Calculated properties

- RbNiCl<sub>3</sub> (rubidium nickel chloride) (space group Pm-3m, No. 221): DFT-HSE06 calculated E<sub>g</sub> 3.49 eV
- BaMnP (space group P4/nmm): DFT-r2SCAN calculated E<sub>g</sub> 0.00 eV
- Cs<sub>2</sub>In<sub>3</sub>Br<sub>9</sub> (space group P-3m1, No. 164): DFT-HSE06 calculated E<sub>g</sub> 1.88 eV
- KYS<sub>2</sub> (space group R-3m, No. 166): DFT-HSE06 calculated E<sub>g</sub> 3.33 eV; vs observed: KYS2 (R-3m): band gap 4.01 eV (doped, band edge in photoluminescence excitation)
- Ba<sub>2</sub>GeS<sub>4</sub> (space group Pnma, No. 62): r2SCANh calculated E<sub>g</sub> 3.43 eV
- Tl<sub>3</sub>InCl<sub>6</sub> (space group C2/m, No. 12): HSEsol calculated E<sub>g</sub> 3.84 eV
- spinel magnesium indium oxide: DFT-PBEsol calculated E<sub>g</sub> 1.92 eV
- PbLuAgS<sub>3</sub> (space group Cmc2<sub>1</sub>, No. 36): DFT-HSE06 calculated E<sub>g</sub> 2.24 eV